First-principles data

Cd4SnSiO8 [P2/m], at 6 GPa
functional: r2SCAN
remark: doubtful
hole mass (harmonic mean over directions): 5.147 m_e

C2H6N10O2 [P-1], at 4 GPa
functional: HSE06+D3(BJ)
lowest optical phonon at the zone centre (negative if imaginary): 71.68 cm⁻¹

Pd3Al5 [Pmmm]
functional: PBEsol+DMFT
largest lasting moment of a d shell in the paramagnet: 0.007 μB
largest instantaneous moment of a d shell: 0.711 μB
mass enhancement of the quasiparticles: 1.005

InGa6P7 [I-4m2], +1% biaxial strain in the (110) plane
functional: HSE06
lattice constant a: 3.901 Å
lattice constant c: 39.15 Å
density: 4.181 g/cm³
mean distance to the nearest neighbour: 2.390 Å
shortest distance from Ga to its first shell of neighbours: 2.374 Å
longest distance from Ga to its first shell of neighbours: 2.383 Å

CrCo3Sb4 [P-3m1], spins up-up-down
functional: r2SCAN
density of states within about 0.4 eV of the Fermi level: 0.580 states/eV per atom
spin polarisation near the Fermi level: 1.34 %
largest spin moment on one atom: 3.106 μB

In3GaN3Sb [P3m1]
functional: N12
calculated band gap: 0.00 eV

C4H6I2N2Zn [Cmcm]
functional: HSE06+D3(BJ)
calculated band gap: 5.07 eV

Cr3Pb3STe5 [Cm]
functional: r2SCAN
mean distance from the Cr site to its 6 nearest neighbours: 2.943 Å

Ba2HfBiO6 [C2/m]
functional: r2SCAN
density of states within about 0.4 eV of the Fermi level: 0.197 states/eV per atom

ordered NaMg0.5Hg0.5F3 [R3], ordered, space group R3, 77% unlike pairs
functional: vdW-DF
mean electron effective mass: 0.66 m_e

CrRhNi2 [F222], -1.2% biaxial strain in the (001) plane
functional: PBEsol
remark: doubtful: it relaxed to a cell whose proportions differ from the given one's by over 8%
net magnetic moment: 0.00 μB/atom

K2TiWN4 [I-4]
functional: HSE06
bulk modulus: 60 GPa

V3Pd2Pt [P4/mmm]
functional: PBEsol
density of states within about 0.2 eV of the Fermi level: 0.850 states/eV per atom
shear modulus (Hill average): 123.1 GPa
Young's modulus (Hill average): 314.8 GPa
elastic constant C11: 486.8 GPa
elastic constant C12: 64.06 GPa
elastic constant C13: 163.9 GPa

alpha-TeVO4, +1% equibiaxial strain in (100)
functional: PBEsol
volume: 12.4 Å³/atom
expt.: unstrained TeVO4 (P21/c): volume 12.78 Å³/atom (diffraction)

ilmenite NiTiO3 [R-3]
functional: WC
largest spin moment on one atom: 1.525 μB
expt.: ordered moment 2.25 μB (ilmenite, for Ni)

Cu5S [C2/m]
functional: mBEEF
remark: doubtful: it includes the strain energy of another functional's geometry
formation energy: 0.14 eV/atom

V5Si [Cmmm]
functional: r2SCAN
volume: 13.1 Å³/atom

Ta2CrFe [P4/mmm]
functional: MACE-MPA-0 (machine-learned potential)
energy relative to the Fm-3m order: -12.29 meV/atom

ordered Mg0.2Cd0.8S0.8Te0.2 [I-4m2]
functional: r2SCAN
remark: doubtful
hole mass (harmonic mean over directions): 0.581 m_e

Sr2ReCdO6 [Fm-3m]
functional: PBEsol
Poisson's ratio (Hill average): 0.406
longitudinal speed of sound in a polycrystal: 5.046 km/s
transverse speed of sound in a polycrystal: 2.012 km/s
elastic Debye temperature: 283.9 K

Rb2VSeCl5 [I4mm]
functional: HSE06
formation energy: -1.46 eV/atom

K3TeO3F3 [R3], +1.5% biaxial strain in the (0001) plane
functional: HSE06
lattice constant a: 6.386 Å
lattice constant c: 15.09 Å
density: 3.271 g/cm³
mean distance to the nearest neighbour: 2.154 Å
shortest distance from F to its first shell of neighbours: 2.015 Å
longest distance from F to its first shell of neighbours: 2.015 Å

MgZn5S6 [C222], with the lattice vectors of MgCd5S6
functional: HSE06
calculated smallest direct gap: 2.619 eV
hole mass (harmonic mean over directions): 0.439 m_e

β-O [R-3m]
functional: LDA+SOC
remark: doubtful
hole mass (harmonic mean over directions): 3.845 m_e